Calculated properties

OFR2 gives Cd3AsBr3 (Pm) a ΔH_f of -0.73 eV/atom.
DFT-r2SCAN gives Ti4Bi2SbAs5 (Pm) a ΔH_f of -0.44 eV/atom.
DFT-PBEsol predicts that Sr2Br3Cl (P-4m2) has a total (electronic + ionic) dielectric constant of 8.8.
SevenNet-0 (machine-learned potential) predicts that Mg2HgSSe2 (P3m1) has an incompressibility of 44 GPa.
DFT-r2SCAN predicts that the Hf-Pd-Ag compound Hf4PdAg (Cmmm) has a mass density of 12.95 g/cm³, a mean nearest-neighbour distance of 2.942 Å, a lattice constant a of 4.518 Å, a cell length b of 11.66 Å, a unit-cell parameter c of 4.520 Å and an average distance from the Hf site to its 12 nearest neighbors of 3.065 Å.
PET-OMAD-S (machine-learned potential) predicts that C15 NbCr2 (Fd-3m) has a Voigt–Reuss–Hill shear modulus of 20.43 GPa, a Young's modulus E in the Hill approximation of 59.02 GPa, a single-crystal elastic constant C11 of 208.0 GPa, a single-crystal elastic constant C12 of 163.2 GPa, a single-crystal elastic constant C44 of 19.20 GPa and a Hill-averaged Poisson ratio of 0.445. In experiments on NbCr2 (Fd-3m), the shear modulus is 79.6 GPa (experiment quoted from Chu et al. 1995), the Young's modulus is 214.1 GPa (experiment quoted from Chu et al. 1995) and the Poisson's ratio is 0.32 (experiment quoted from Thoma et al. 1997).
DFT-HSE06 gives BaPbNb2O6 (Fm-3m) (at 7.5 GPa) a calculated E_g of 0.00 eV.
mBJ predicts that silver cadmium zirconium sulfide (Ag2CdZrS4) (I-42m) (biaxial ε_∥ = -1%, (100) plane) has a calculated E_g^dir of 2.037 eV.
WC gives the Mn-Al compound MnAl (Cmcm) a N(E) within ~0.2 eV of E_F of 0.575 states/eV per atom, a Fermi velocity averaged over the Fermi surface of 3.737 10⁵ m/s, a spin polarization near the Fermi level of -17.91 % and a largest atomic spin magnetic moment of 2.599 μB. In experiments on MnAl (τ, P4/mmm), the ordered moment is 1.94 μB (for Mn).
TASK gives Cs2RuO2Cl4 (I4/mmm) a reciprocal of the direction-averaged inverse hole effective mass of 3.993 m0.
DFT (LDA) gives Li2AuIn (F-43m) an atomic volume of 16.0 A^3/atom. Experimentally, Li2AuIn (F-43m) has a volume of 16.90 Å³/atom (diffraction).
SevenNet-0 (machine-learned potential) gives RuAu3 (P-6m2) a ΔH_f of 0.28 eV/atom.
DFT-HSE06 gives Hf2NbC2N (I4mm) (same cell size and shape as Hf2ZrC2N) a calculated E_g of 0.00 eV.
PBEsol on HSE06 bands with spin–orbit coupling predicts that lithium tantalum osmium silicide (LiTaOsSi) (F-43m) has a mean mobility of electrons over crystal directions at 300 K of 413.3 cm² V⁻¹ s⁻¹ and a directionally averaged hole mobility at 300 K of 180.7 cm² V⁻¹ s⁻¹.
SOGGA11 predicts that the Nb-Ni compound NbNi (P4/mmm) has a minimum optical phonon frequency ω_min at the Γ point (imaginary modes negative) of 161.0 cm⁻¹.
DFT-PBEsol gives the Sc-Ag-Cu compound Sc2AgCu (Cmcm) an incompressibility of 94 GPa.